Formula	Space group	System	Theory	Result	experimental value
α-GeSe	Pnma	sheet, 1 layer	DFT (LDA)	ionization potential 4.96 eV	GeSe (orthorhombic (GeS-type, Pnma)): ionisation energy = 5.47 eV (photoemission)
brookite TiO2	Pbca	(010) surface, 4.6 Å film	DFT-PBE	mean distance to the nearest neighbour 1.829 Å; distance between the film's outermost nuclei 3.969 Å; shortest distance between two atoms 1.815 Å	-